DFT results

Calculations on a boron atom occupying a carbon lattice site in Si3C2Ge (Imm2, #44) (10% B doping) with GGA-PBEsol yield an a of 3.160 Å, a unit cell dimension b of 10.20 Å, a c lattice constant of 4.918 Å, an average of the 4 shortest interatomic distances from the doping site of 1.979 Å and an atomic volume change ΔΩ/Ω0 of 1.515 %.
With RPBE, we obtain for the Mg2AsCl(11-20) surface (R3m, #160) (t_film = 6.5 Å) an E_vac − E_CBM of 3.84 eV.
Calculations on the (001) surface plane of titanium niobium nitride (TiNbN2) (I4_1/amd, #141) (t_film = 8.6 Å) with GGA-PBE yield a WF of 2.75 eV.
With HSE, we obtain for a (0001) slab of Te (slab thickness of about 8 Å) a calculated electronic band gap of 0.00 eV.
Calculations on gallium aluminum phosphide (GaAlP2) (P3m1, #156) with PET-MAD-S 1.6 (machine-learned potential) yield a volume per atom of 20.4 Å³/atom.
Calculations on the (010) surface plane of yttrium scandium indium nitride (Y2ScInN4) (C2/m, #12) (t_film = 5.0 Å) with HSE03 (remark: doubtful: the step to a band edge, which was taken from another method's bands, may not hold here) yield a valence band maximum below the vacuum level of 3.43 eV.
With MACE-MPA-0 (machine-learned potential), we obtain for calcium ruthenium oxide (CaRuO3) (I4/mcm, #140) a volume per atom of 11.8 Å³/atom. Experimentally, CaRuO3 (Pnma) has a volume of 11.29 Å³/atom (diffraction).
With PBE0@PBE, we obtain for the (110) surface plane of hafnon (HfSiO4) (t_film = 7.0 Å) a calculated electronic band gap of 6.85 eV. Experimentally, bulk HfSiO4 (amorphous) has a band gap of 6.0 eV.
With WC+SOC, we obtain for intermetallic Mg2ZnPd (Fm-3m, #225) an average DOS within approximately ±0.2 eV of the Fermi level of 0.307 states/eV per atom and a ⟨vF⟩ of 10.98 10⁵ m/s.
Calculations on the (11-20) surface plane of indium gallium antimonide (InGaSb2) (P3m1, #156) (t_film = 6.8 Å) with GGA-PBE yield a valence band maximum below the vacuum level of 4.89 eV.
With HSE06+D3(BJ)-ATM, we obtain for tungsten molybdenum sulfide (W4MoS10) (Cm, #8) a calculated electronic band gap of 1.39 eV.
With LDA, we obtain for titanium oxide (Ti3O5) (Cmcm, #63) a volume per atom of 11.0 Å³/atom. In experiments on it, the volume is 10.77 Å³/atom (diffraction).
Calculations on a two-dimensional structure of titanium tin sulfide (TiSnS4) (C2/m, #12) (1 monolayer) with optB86b-vdW (remark: doubtful) yield a WF of 6.44 eV.
With GGA-PBEsol, we obtain for the In3Ga2As3Sb2(11-20) surface (R3m, #160) (t_film = 8.6 Å) a valence band maximum below the vacuum level of 4.77 eV.
Calculations on a neutral cadmium-site vacancy in a sheet of magnesium cadmium chloride (MgCdCl4) (24-atom host supercell) with HSE03 (remark: doubtful) yield a calculated width of the largest electronic gap close to EF of 2.822 eV.
With GGA-PBEsol, we obtain for zirconium titanium nitride (Zr3Ti5N4) (Amm2, #38) an enthalpy of formation of -1.42 eV atom⁻¹.
Calculations on ZnAl2Se2Te2 (C2, #5) with PW91 (remark: doubtful: it includes the strain energy of another functional's geometry) yield an enthalpy of formation of -0.65 eV atom⁻¹.
With r²SCAN, we obtain for the (001) surface of MoFe2B4 (Immm) (6.3 Å film) a net spin moment of 0.59 μB/atom.
Calculations on the (11-20) surface plane of cadmium tin antimonide (CdSnSb2) (R3m, #160) (t_film = 9.3 Å) with GGA-PBE yield an E_vac − E_CBM of 4.43 eV.
With PET-OMat-S (machine-learned potential), we obtain for the intermetallic Ti2Co3Al3(11-20) surface (R3m, #160) (t_film = 4.1 Å) a surface energy γ of 1.44 J/m2.
Calculations on a neutral magnesium-site vacancy (site 2 of 3) in magnesium cadmium oxide (Mg5CdO6) (C2/m, #12) (36-atom host supercell) with GGA-PBE yield an average outward displacement of the defect's nearest neighbors of 0.168 Å and a displacement d_max of the most displaced host atom of 0.245 Å.
Calculations on Bi2Sb2Se3Te3 (Cm, #8) with SevenNet-l3i5+D3(BJ) (machine-learned potential) (remark: without LO-TO splitting) yield a highest Γ-point phonon frequency of 166 cm^-1.
Calculations on a (110) slab of BN (around 9 angstroms thick, outermost boron swapped out for aluminum) with GGA-PBE yield an E_vac − E_CBM of 2.62 eV.
Calculations on the TaSiC2(11-20) surface (R3m, #160) (t_film = 6.4 Å) with GGA-PBE (remark: doubtful: it includes the strain energy of another functional's geometry) yield a surface energy γ of 1.96 J/m2.
Calculations on Sn3GeSi4C8 (R3m, #160) with AM05 (remark: doubtful: it includes the strain energy of another functional's geometry) yield an enthalpy of formation of 0.34 eV atom⁻¹.
With MACE-MPA-0 (machine-learned potential), we obtain for rubidium cadmium mercury arsenide (RbCd3HgAs3) (Pmm2, #25) an enthalpy of formation of -0.18 eV atom⁻¹.
With LDA, we obtain for hafnium tantalum silicide (HfTaSi4) (Pmma, #51) a volume per atom of 15.0 Å³/atom.
With MACE-MPA-0 (machine-learned potential), we obtain for the (100) surface of NbGa3 (I4/mmm) (7.5 Å film) a surface energy γ of 1.47 J/m2.
Calculations on the anti-CdCl2-type Cs2O(11-20) surface (t_film = 6.2 Å) with r²SCAN yield a valence band maximum below the vacuum level of 2.31 eV.
Calculations on InAlPAs (R3m, #160) with HSE06@PBE yield a calculated width of the largest electronic gap close to EF of 1.268 eV and a calculated electronic gap between occupied and empty levels of 1.268 eV.
Calculations on a carbon atom occupying a boron lattice site (next to 6 B) in icosahedral boron arsenide (B6As) (1 of 24 replaced) with r²SCAN yield an a of 6.128 Å, a c lattice constant of 11.86 Å, an average of the 6 shortest interatomic distances from the doping site of 1.786 Å and an atomic volume change ΔΩ/Ω0 of -0.701 %.
Calculations on a neutral oxygen-site vacancy (next to 2 Zr) in barium zirconium hafnium oxide (Ba2ZrHfO6) (P4/mmm, #123) (30-atom supercell, elemental reference states) with GGA-PBE yield a formation energy E_f of 6.51 eV.